Calculations on the (110) surface of chalcopyrite InGaP2 (6.0 Å thick film) with HSE06@PBE yield a calculated bandgap energy of 1.2 eV. When bulk InGaP2 (phase not stated) is measured, the band gap is 1.86 eV (lattice-matched to GaAs; varies with ordering).

Calculations on the O_i^{×} defect in Co3S4 (cobalt(II,III) sulfide) in I41/amd (28-atom host supercell) with WC yield an electronic density of states near the Fermi level (within about 0.4 eV) of 0.579 states/eV per atom.

Calculations on the (110) surface of TiNiCu in I4mm (8.7 Å thick film) with PBE yield a workfunction of 4.3 eV.

Calculations on the v_Zn^{×} defect (4-fold site) in Ni3Zn2O8 in P63mc (26-atom supercell, referenced to the pure elements) with r2SCAN yield a defect formation energy of 5.5 eV.

With PBE, we obtain for the (11-20) surface of wurtzite GaSb in P63mc (12.8 Å film) a VBM depth below vacuum of 4.6 eV. When GaSb (F-43m) is measured, the ionisation energy is 4.76 eV.

Calculations on Sr2ZrRuO6 in I4/m with LDA yield a formation energy from the elements of -3.1 eV per atom.

With PBEsol, we obtain for the (100) surface of rutile TiO2 in P42/mnm (6.9 Å film) a calculated smallest direct gap of 2.155 eV. When bulk TiO2 (rutile, P42/mnm) is measured, the smallest direct gap is 3.2 eV.

Calculations on Co substituting for Al in Sc2In2AlN5 in R3m (1 in 4) with PBEsol yield an energy of substitution of 3.1 eV.

With PBE0@PBE, we obtain for the (11-20) surface of KBiS2 in R-3m (8.2 Å film) a VBM depth below vacuum of 5.2 eV.

With PBEsol, we obtain for a 2D slab of Hf2Sn2Te3SSe4 an electronic density of states near the Fermi level (within about 0.4 eV) of 0.299 states/eV per atom.

With r2SCAN, we obtain for Ga substituting for Ge (site 1 of 2) in HfZrGe2O8 in C2 (1 in 4) a total spin magnetic moment of the cell of 1 μ_B and a maximum spin magnetic moment on a single atom of 0.112 μ_B.

With PBE, we obtain for the (100) surface of ε-Ag3Sn in Pmmn (4.9 Å thick film) a workfunction of 4.3 eV.

Calculations on the C_N defect (site 2 of 2) in beta-trisilicon tetranitride (6.25% C doping) with PW91 yield a total spin magnetic moment of the cell of 0.999 μ_B and a maximum spin magnetic moment on a single atom of 0.343 μ_B.

Calculations on NaCl-type lanthanum monoarsenide with r2SCAN (remark: doubtful: the gap is so narrow that the bands may be crossed or inverted) yield a calculated smallest direct gap of 0.410 eV.

With PET-OMat-S (machine-learned potential), we obtain for the (11-20) surface of ZrMoCN in P3m1 (9.0 Å thick film) a surface energy of 2.2 J/m².

Calculations on the (010) surface of NaLiH4N2 in Fdd2 (8.4 Å thick film) with HSEsol yield a VBM depth below vacuum of 5.0 eV.

Calculations on the (010) surface of GeSe2 (germanium(IV) selenide) in Fdd2 (10.1 Å thick film) with PBE yield a surface energy of 0.2 J/m².

With LDA, we obtain for a 2D slab of orthorhombic germanium(II) sulfide (1-layer) (remark: doubtful: it relaxed to a cell whose proportions differ from the given one's by over 8%) a cleaving energy of 0.5 J/m².

With WC, we obtain for HfZrN2 in P3m1 an electronic density of states near the Fermi level (within about 0.4 eV) of 0.325 states/eV per atom.

Calculations on the (0001) surface of α-quartz silicon dioxide in P3221 (5.5 Å thick film) with HSE06@PBE yield a calculated bandgap energy of 5.4 eV. In experiments on bulk SiO2 (quartz, P3121), the band gap is 9.0 eV (approximate).

Calculations on the (11-20) surface of CdZnS2 in P3m1 (3.9 Å thick film) with PBEsol+D3(BJ) yield a VBM depth below vacuum of 6.4 eV.

Calculations on zinc-blende ZnS in F-43m with Stillinger-Weber (force field) yield an atomic volume of 20 Å³ per atom. In experiments on ZnS (F-43m), the volume is 20.51 Å³/atom (diffraction).

With LDA, we obtain for a (100)-cut slab of Ta3B2 (thickness ~9 Å, Mo replacing the outermost Ta atoms) a workfunction of 4.4 eV.

Calculations on the C_N defect in Mg2SnSiN4 in I-4 (1/20 substitution) with BLYP (remark: doubtful: it includes the strain energy of another functional's geometry) yield an energy of substitution of 3.5 eV.